Within r²SCAN, Al substituting for Ge in GeSc2Te4 (I-4m2) (1 in 5) is found to have a calculated gap between filled and empty levels of 0.000 eV. A two-dimensional crystal of ordered Sn₀.₅Ge₀.₅S (Pmc2₁) (thickness of 2 layers) was studied in rev-vdW-DF2, where its calculated band gap equals 1.05 eV. As at the Si position (As_Si) (8-fold site) in In₄BaSi₃ (P4/mmm) (x_As = 16.7%) was studied in LDA (VWN), where its density of states within about 0.4 eV of the Fermi level equals 0.456 states/eV per atom. ZnMgGeO₄ (Imma) was studied in PBEsol, where its mean electron mass equals 0.27 m_e. Experimentally, Bi2PbTe4 (R-3m) has a band gap of 0.23 eV (an indirect gap, at 17 K, by angle-resolved photoemission, on a single crystal). A two-dimensional crystal of rucklidgeite (Bi₂PbTe₄) (thickness of 2 layers) was studied in LAK, where its calculated band gap equals 1.07 eV. Within PBE+D4, the (001) face of lautite (CuAsS) (d_slab = 10.7 Å) (remark: doubtful: it includes the strain energy of another functional's geometry) is found to have a surface energy of 1.23 J/m2. Ir₂WMoO₈ (P-1) was studied in PET-OMat-S (machine-learned potential), where its volume equals 11.5 Å³/atom. Within PBE+D3, Se₅S₄ (P1) is found to have a mean electron mass of 0.22 m_e.